First-principles data

According to r2SCAN meta-GGA, KNaTiF6 (P312) (under biaxial strain of +1% in the (10-10) plane) has a static permittivity of 5.5.

According to DFT (PBEsol), NbIrZn (P-6m2) has a density of states within about 0.2 eV of the Fermi level of 0.658 states/eV per atom, a mean Fermi velocity of 4.561 10⁵ m/s, a shear modulus (Hill average) of 67.08 GPa, a Young's modulus (Hill average) of 183.3 GPa, an elastic constant C11 of 388.9 GPa and an elastic constant C12 of 216.2 GPa.

At the r2SCAN meta-GGA level, CSi9 (I-4) shows a density of 2.491 g/cm³, a mean distance to the nearest neighbour of 2.134 Å, a lattice constant a of 8.220 Å, a lattice constant c of 5.223 Å and a mean distance from the C site to its 4 nearest neighbours of 1.942 Å.

According to DFT (PBEsol), La4Se3SF4 (Fmm2) has a bulk modulus of 90 GPa.

At the r2SCANh level, ordered K0.5Na0.5CuSe (P-3m1) (under biaxial strain of -2% in the (0001) plane) shows a calculated smallest direct gap of 1.216 eV.

At the HSE06 hybrid DFT level, IrSnTe4 (C2/m) shows a volume of 28.0 Å³/atom.

According to GAM, ScCd3AlO6 (R3m) (at the lattice parameters of ScZn3AlO6) has a calculated smallest direct gap of 1.495 eV.

At the vdW-DF-cx level, antiperovskite Co3PdN shows a density of states within about 0.2 eV of the Fermi level of 1.065 states/eV per atom, a spin polarisation near the Fermi level of -62.81 % and a largest spin moment on one atom of 1.521 μB. Experimentally, Co3PdN (Pm-3m) has an ordered moment of 1.2 μB (film, for Co, magnetometry).

According to PET-OMat-S (machine-learned potential), Mn3ZnS2Te2 (R3m) (remark: not the ground state) has a shear modulus (Hill average) of 6.62 GPa, a Young's modulus (Hill average) of 18.82 GPa, an elastic constant C11 of 61.92 GPa, an elastic constant C12 of 32.36 GPa, an elastic constant C13 of 26.46 GPa and an elastic constant C33 of 67.59 GPa.

According to DFT (PBEsol), ordered Hf0.5Zr2.5As4 (I-4) has a bulk modulus of 127 GPa.

According to DFT (PBEsol), MnCoAl (P4/nmm) has a density of 6.932 g/cm³, a mean distance to the nearest neighbour of 2.399 Å, a lattice constant a of 2.764 Å, a lattice constant c of 8.833 Å and a mean distance from the Co site to its 8 nearest neighbours of 2.432 Å.

At the RPA@r2SCAN level, As2O2Te (I4/mmm) shows an energy of formation of -0.40 eV/atom.